Within DFT-r2SCAN, hcp Ru [P63/mmc] (+3% uniaxial strain along [0001]) is found to have an average lateral strain of -0.582 %.
Within SevenNet-l3i5 (machine-learned potential), Au2Ag2In [C2/m] (remark: without LO-TO splitting) is found to have a maximum zone-center phonon frequency (no LO-TO splitting) of 132 cm⁻¹.
NbPdSi [#62] (on the lattice of HfPdSi) was studied in DFT-PBEsol, where its DOS within ~0.4 eV of EF equals 0.601 states/eV per atom.
Within DFT-HSE06, NaBeAs [#129] (remark: without LO-TO splitting) is found to have a maximum zone-center phonon frequency (no LO-TO splitting) of 549 cm⁻¹.
MgPtIn [F-43m] was studied in DFT-r2SCAN, where its theoretical density equals 8.798 g/cm^3, its mean nearest-neighbour distance equals 2.736 Å, its a equals 6.319 Å and its average Pt-site bond length (8 nearest neighbors) equals 2.736 Å.
Within DFT (LDA), ZnBr2 [P-3m1] is found to have a lowest ω_opt(Γ) (< 0 if imaginary) of 83.04 cm⁻¹.
famatinite-type In0.25Ga0.75N was studied in GFN1-xTB (tight binding), where its volume equals 14 Å³/atom.
Hf4VRu [#123] was studied in r2SCAN+SOC (remark: not the ground state), where its magnetic moment equals 0.6 μ_B/atom.
Ca2SnTe3 [#164] was studied in PET-OMat-S (machine-learned potential), where its volume equals 33 Å³/atom.
TaNb2P5 [#36] was studied in DFT-PBEsol, where its theoretical density equals 6.317 g/cm^3, its mean nearest-neighbour distance equals 2.344 Å, its a equals 4.901 Å, its b equals 10.49 Å, its c lattice constant equals 10.67 Å and its average distance from the P site to its first coordination shell equals 2.445 Å.
CdI2-type silicon disulfide (+2.25% uniaxial strain along [11-20]) was studied in optB88-vdW, where its strain energy per atom equals 5.066 meV/atom and its uniaxial stress (tension positive) equals 3.726 GPa.
Within WC, ScAlIn [#216] is found to have an enthalpy of formation of -0.2 eV/atom.
TaMo4CN4 [P3m1] was studied in SevenNet-0 (machine-learned potential) (remark: without LO-TO splitting), where its maximum zone-center phonon frequency (no LO-TO splitting) equals 619 cm⁻¹.
ordered MgSnSe1.5Te0.5 [#8] was studied in MACE-MPA-0 (machine-learned potential), where its volume equals 26 Å³/atom.
InB2AsSb2 [#156] was studied in BEEF-vdW, where its DOS within ~0.2 eV of EF equals 0.327 states/eV per atom, its G_Hill equals 12.10 GPa, its Hill-averaged Young's modulus equals 32.73 GPa, its elastic stiffness c11 equals 122.3 GPa, its elastic stiffness c12 equals 30.24 GPa and its elastic stiffness c13 equals 20.32 GPa.
ordered Ba0.25Sr0.75Cl2 [#221] was studied in DFT-PBEsol, where its ε∞ (isotropic average) equals 3.029, its mean κ_lat (T = 300 K) equals 1.938 W/mK, its orientation-averaged phonon thermal conductivity at room temperature for isotopically pure material equals 1.949 W/mK, its mean long-wavelength refractive index equals 1.740 and its signed birefringence (nε − nω) equals 0.000.
Within DFT-r2SCAN, D03 Mg3La is found to have an a of 7.501 Å, a theoretical density of 3.334 g/cm^3 and a mean nearest-neighbour distance of 3.248 Å. Experiment gives it a = 7.48 Å (BiF3 type (D03)).
indium arsenate [#88] was studied in DFT-HSE06, where its enthalpy of formation equals -1.4 eV/atom. Experiment gives InAsO4 (phase not stated) a formation enthalpy of -233.8 kcal/mol, or -1.69 eV/atom (298 K).
NiAs-type IrSb (+2.4% uniaxial strain along [1-100]) was studied in DFT-HSE06, where its lowest ω_opt(Γ) (< 0 if imaginary) equals 34.16 cm⁻¹.
Ir3Ni2 [#12] was studied in DFT (LDA), where its calculated band gap equals 0.0 eV.
Ba2MnTeO6 [Fm-3m] (-1.5% biaxial strain in the (001) plane) was studied in PBE0 (remark: not the ground state), where its calculated band gap equals 2.8 eV.
Within WC, Be3CdTe4 [#215] is found to have a lowest ω_opt(Γ) (< 0 if imaginary) of 61.95 cm⁻¹.
copper(III) oxide [#43] was studied in DFT-r2SCAN, where its volume equals 10 Å³/atom.
Within r2SCAN+D3(BJ), Nb4C3 [#139] is found to have a volume of 13 Å³/atom.
BaY2ZnSe5 [I4/mcm] was studied in DFT-HSE06, where its calculated Eg (direct) equals 1.378 eV.
Within DFT-PBEsol, ordered Al0.6Ga0.2In0.2N [#44] (remark: without LO-TO splitting) is found to have a maximum zone-center phonon frequency (no LO-TO splitting) of 733 cm⁻¹.
PbCd3Se2S2 [#5] was studied in SevenNet-0+D3(BJ) (machine-learned potential), where its polycrystalline transverse sound velocity equals 1.162 km s⁻¹ and its Debye temperature from elastic constants equals 127.8 K.
Within DFT (LDA), aluminum tetraoxycarbide [#36] (+1% biaxial strain in the (001) plane) is found to have a volume of 12 Å³/atom. In the lab, unstrained Al4CO4 (Cmc21) shows a volume of 12.46 Å³/atom (diffraction).
Within DFT-PBEsol, AuAl [#198] (remark: without LO-TO splitting) is found to have a maximum zone-center phonon frequency (no LO-TO splitting) of 271 cm⁻¹.
Within DFT-r2SCAN, TiIrGe [#187] (-1.5% uniaxial strain along [0001]) is found to have a volume of 15 Å³/atom.
HfNb2CN2 [#107] was studied in DFT-HSE06, where its calculated band gap equals 0.0 eV.
Within DFT-r2SCAN, Fe4Al3Si [#123] (remark: doubtful: it relaxed to a cell whose proportions differ from the given one's by over 8%) is found to have a lowest ω_opt(Γ) (< 0 if imaginary) of 121.8 cm⁻¹.